Crystal & Space group & Case & Method & Result & experiment \\
\hline
Ti$_2$AsPSe$_8$ & C2/m & -3.6% biaxial strain in the (001) plane & DFT (LDA) & N(E) within ~0.4 eV of E$_F$ 0.372 states/eV per atom & - \\
tetragonal strontium tin oxide & - & - & r2SCAN+D3(BJ) & mean atomic volume 13.2 A^3/atom & SrSnO3 (Pnma): volume = 13.07 Å³/atom (diffraction) \\